DFT results

PET-MAD-S 1.6 (machine-learned potential) gives NbMo3C2N2 (P3m1) a mean atomic volume of 10 Å3/atom.
PET-OMAD-S (machine-learned potential) gives Sn2GeSi (R3m) a mean atomic volume of 28 Å3/atom.
HSE06@PBE predicts that AlOF (Pmmn) has a calculated smallest valence-to-conduction band gap at the same k-point of 7.395 eV.
DFT-PBEsol gives Nb3W3Al2 intermetallic (Pmm2) a calculated band gap E_g of 0.0 eV.
DFT (LDA) gives the ruthenium platinum sulfide RuPtS4 (Cmmm) (at a pressure of 9 GPa) a density of states within about 0.2 eV of the Fermi energy of 0.834 states/eV per atom.
DFT-PBE predicts that corundum-type vanadium trioxide (spin-unpolarized) has an energy difference E − E_FM (reference initialized as FM) of 127.4 meV per V atom.
DFT-PBEsol gives manganese aluminum (Pm-3m) (strained +3% in shear between [110] and [001]) a density of states within about 0.2 eV of the Fermi energy of 0.984 states/eV per atom, a mean Fermi velocity ⟨v_F⟩ of 2.639 10⁵ m/s, a spin polarisation near the Fermi level of -81.79 %, a highest spin magnetic moment among all atomic sites of 1.805 μB, a total energy per atom referenced to zero strain of 3.809 meV atom⁻¹ and a shear stress component of 3.297 GPa. In the lab, unstrained MnAl (τ, P4/mmm) shows an ordered moment of 1.94 μB (for Mn).
PBE+U predicts that Ca2NiB6O12 (R-3) has a magnetic moment per atom of 0.1 μB/atom.
DFT-r2SCAN gives Cu3AsSe3 (R3c) a hole eff. mass (directional harmonic avg.) of 0.851 mₑ.
AM05 predicts that TaReS2Se2 (P3m1) has a magnetic moment per atom of 0.0 μB/atom.
DFT-PBEsol gives GeSi2O6 (C2) (ε_[001] = -1.2%, uniaxial) a total energy per atom referenced to zero strain of 0.633 meV atom⁻¹ and a tension-positive uniaxial stress of -1.097 GPa.
MACE-MPA-0 (machine-learned potential) predicts that MnPtPd2Co4 (Pmmm) has a lowest zone-center optical phonon frequency (negative if imaginary) of 92.73 cm^-1.
MACE-MPA-0 (machine-learned potential) gives NiFe (Pm-3m) a structural energy difference relative to the P-6m2 form of 46.39 meV atom⁻¹.
DFT-r2SCAN gives GaBAsSb (Pmm2) a calculated band gap E_g of 0.0 eV.
LDA+U predicts that Cd2MgWO6 (I4/m) has an average electron effective mass of 0.33 mₑ.
DFT (LDA) gives diiron boride (I4/mcm) (spin-unpolarized) a lattice parameter a of 4.897 Å, a c of 4.063 Å, a ρ_calc of 8.350 g/cm³ and a mean nearest-neighbour (NN) spacing of 2.077 Å. Experiment gives Fe2B (CuAl2 type, I4/mcm) a = 5.11, c = 4.249 Å. Experiment gives Fe2B (I4/mcm) a density of 7.34 g/cm³ (298 K).
DFT-PBEsol predicts that the cesium gold sulfide Cs4Au6S5 (P31m) (+1.5% biaxial strain parallel to (0001)) has an average electron effective mass of 0.72 mₑ.
DFT-PBEsol predicts that hcp yttrium (P6_3/mmc) (-1.2% biaxial strain parallel to (0001)) (remark: doubtful) has a mean Fermi velocity ⟨v_F⟩ of 2.513 10⁵ m/s.
optB88-vdW gives RuCo3 (R-3m) (-2% biaxial strain in the (0001) plane) a density of states within about 0.2 eV of the Fermi energy of 1.352 states/eV per atom, a mean Fermi velocity ⟨v_F⟩ of 3.143 10⁵ m/s, a spin polarisation near the Fermi level of -28.60 % and a highest spin magnetic moment among all atomic sites of 1.525 μB.
DFT-PBE predicts that the tantalum titanium palladium silicide TaTiPd2Si4 (Pm) (at a pressure of 5 GPa) has a longest Pd–X distance (X = first-shell neighbor) of 2.643 Å and a relative volume variation of -3.639 %.
DFT-PBE predicts that TlAlF4 (I4/mcm) has an E_form of -2.9 eV/atom.
PBE+D3(BJ) gives 2H-tungsten diselenide (P6_3/mmc) (+1.6% biaxial strain parallel to (0001)) an out-of-plane strain normal to (0001) of -0.599 %.
CHGNet 0.3.0 (machine-learned potential) predicts that the potassium lanthanum zirconium oxide KLaZr2O6 (P4/mmm) has a mean atomic volume of 15 Å3/atom.
DFT-PBEsol predicts that paraelectric LN (R-3c) (ε_[1-100] = +2%, uniaxial) has a lattice parameter a of 5.257 Å, a c of 13.55 Å, a ρ_calc of 4.595 g/cm³, a mean nearest-neighbour (NN) spacing of 1.980 Å, a d_min(Nb–first shell) of 1.975 Å and a longest Nb–X distance (X = first-shell neighbor) of 1.988 Å. In experiments on unstrained LiNbO3 (R-3c), a = 5.138, c = 13.499 Å (diffraction). In experiments on unstrained LiNbO3 (R3c), the density is 4.65 g/cm³ (congruent composition).
DFT-PBE predicts that Ge3Si3N8 (P-6) has a mean atomic volume of 12 Å3/atom.
WC+SOC predicts that LiF (Fm-3m) has a calculated smallest valence-to-conduction band gap at the same k-point of 8.706 eV. Experimentally, it has a band gap of 13.6 eV (direct).
DFT-r2SCAN gives MgSnSiO5 (Amm2) (ε_[001] = +1.6%, uniaxial) a mean atomic volume of 11 Å3/atom.
DFT-r2SCAN predicts that CuGaSi (P4/nmm) (-4.5% biaxial strain in the (001) plane) has a density of states within about 0.2 eV of the Fermi energy of 0.253 states/eV per atom.
DFT (LDA) predicts that manganese gallium nitride (Pm-3m) (ferromagnetically ordered) has a calculated band gap E_g of 0.0 eV.
DFT-PBE predicts that CuZr intermetallic (R-3m) (remark: doubtful: it includes the strain energy of another functional's geometry) has a structural energy difference relative to the Cm form of 311.6 meV atom⁻¹.
DFT-PBEsol predicts that the hafnium cobalt nickel silicide Hf3Co4Ni2Si6 (F222) (-0.5% biaxial strain parallel to (001)) has a density of states within about 0.4 eV of the Fermi energy of 0.627 states/eV per atom, a total energy per atom referenced to zero strain of 0.826 meV atom⁻¹ and an average in-plane stress (tensile positive) of -1.980 GPa.
DFT-PBE predicts that the gallium aluminum oxide Ga3AlO6 (Cm) (+0.5% biaxial strain parallel to (100)) has a calculated smallest valence-to-conduction band gap at the same k-point of 2.450 eV. As measured, Al0.5Ga1.5O3 (alloy, monoclinic beta, C2/m) has a band gap of 5.15 eV (film, XPS energy loss onset).